Calculations on hexagonal IrYP (P63/mmc) with PBE yield a volume of 19.1 Å^3/atom.

With r²SCAN+rVV10, we obtain for orthorhombic BiTl (Pmma) a volume of 31.6 Å^3/atom.

Calculations on cubic Be2CuRh (Fm-3m) with PBEsol yield a volume of 9.9 Å^3/atom.

Calculations on VMoB3 (Cmcm) with r2SCAN yield a volume of 8.8 Å^3/atom.

With r²SCAN+rVV10, we obtain for trigonal MgTeCl6 (P-31c) a volume of 26.1 Å^3/atom.

With PBEsol, we obtain for hexagonal BiPd2Sb (P-6m2) a volume of 21.1 Å^3/atom.

With r²SCAN+rVV10, we obtain for trigonal Rb6O2Te (P-31m) a volume of 37.6 Å^3/atom.

With r2SCAN, we obtain for orthorhombic RhScH3 (Pnma) a volume of 8.6 Å^3/atom.

With r²SCAN+rVV10, we obtain for cubic Os2ZrMg (Fm-3m) a volume of 16.1 Å^3/atom.

With r²SCAN+rVV10, we obtain for orthorhombic InHf3N (Cmcm) a volume of 17.5 Å^3/atom.

Calculations on hexagonal AcCl3 (actinium chloride) (P63/m) with r²SCANh yield a volume of 29.3 Å^3/atom. Measurements on it find a volume of 28.74 Å³/atom (diffraction).

With r2SCAN, we obtain for Nb2Se (C2/m) a volume of 18.8 Å^3/atom. Experimentally, Nb2Se (C2/m) has a volume of 18.51 Å³/atom (diffraction).